Calculated properties

- ZnInGaO4 (R3m): r²SCAN cell volume per atom 11.6 A^3/atom
- monoclinic Ca3BeV12O32 (#8): HSE06 cell volume per atom 13.5 A^3/atom
- trigonal RbTb2AsTe2 (#164): r²SCAN+rVV10 cell volume per atom 32.1 A^3/atom
- trigonal NaLa2NS2 (#164): r²SCAN cell volume per atom 22.8 A^3/atom
- cubic In3TaSe4 (#217): r²SCAN+rVV10 cell volume per atom 29.5 A^3/atom
- BiSbF8 (P-1): HSE06 cell volume per atom 16.4 A^3/atom
- tetragonal Ba2Sc5Pt4Sb5S2 (#119): r²SCAN cell volume per atom 24.4 A^3/atom
- trigonal AlTi6O3 (#164): r²SCAN cell volume per atom 12.5 A^3/atom
- trigonal Zr15O8 (#157): r²SCAN cell volume per atom 16.1 A^3/atom
- monoclinic In2WO4 (#5): r²SCAN+rVV10 cell volume per atom 18.6 A^3/atom
- hexagonal Be3Al4N6 (#194): HSE06 cell volume per atom 9.0 A^3/atom
- tetragonal CaPaSb2 (#141): r²SCAN cell volume per atom 32.0 A^3/atom
- orthorhombic NiRh4Ga3 (#47): r²SCAN cell volume per atom 13.2 A^3/atom
- monoclinic Sn9Sb6OSe2 (#8): r²SCAN cell volume per atom 29.1 A^3/atom
- tetragonal AgAlSi2As4 (#82): r²SCAN cell volume per atom 22.3 A^3/atom
- orthorhombic AlN (#36): r²SCAN cell volume per atom 10.5 A^3/atom [expt.: AlN (P63mc): volume 10.43 Å³/atom (diffraction)]
- orthorhombic NiTi11O24 (#47): r²SCAN+U cell volume per atom 10.3 A^3/atom
- rutile RuO2: r²SCAN cell volume per atom 10.5 A^3/atom [expt.: volume 10.46 Å³/atom (diffraction)]
- monoclinic RbAgSiTe3 (#12): r²SCAN+rVV10 cell volume per atom 35.9 A^3/atom
- orthorhombic Pb3MgSe4 (#65): r²SCAN+rVV10 cell volume per atom 26.9 A^3/atom
- monoclinic LiReO3 (#13): r²SCAN cell volume per atom 10.0 A^3/atom
- V2ZnN (Cmcm): PBEsol cell volume per atom 11.0 A^3/atom
- alpha-Fe2O3: r²SCAN cell volume per atom 10.0 A^3/atom [expt.: volume 10.06 Å³/atom (diffraction)]
- monoclinic Ca3UO6 (#14): r²SCAN cell volume per atom 14.1 A^3/atom [expt.: Ca3UO6 (P21): volume 14.16 Å³/atom (diffraction)]
- Ta2MnCo5B2 (P4/mbm): r²SCAN cell volume per atom 10.9 A^3/atom
- RaZn7Sc16O32 (Cm): r²SCANh cell volume per atom 12.2 A^3/atom
- monoclinic Ba2Be2ZrO6 (#12): r²SCAN cell volume per atom 13.5 A^3/atom
- tetragonal MnCoSb (#129): r²SCAN cell volume per atom 16.8 A^3/atom
- orthorhombic Sr3Ir8Ge7Si (#38): r²SCAN cell volume per atom 18.6 A^3/atom
- trigonal Li2Mo3F20 (#147): r²SCAN+U+rVV10 cell volume per atom 13.1 A^3/atom
- orthorhombic Ni3Pt7B (#38): r²SCAN cell volume per atom 13.4 A^3/atom
- monoclinic Zn18Ga3Al20As19S20 (#8): r²SCANh cell volume per atom 21.4 A^3/atom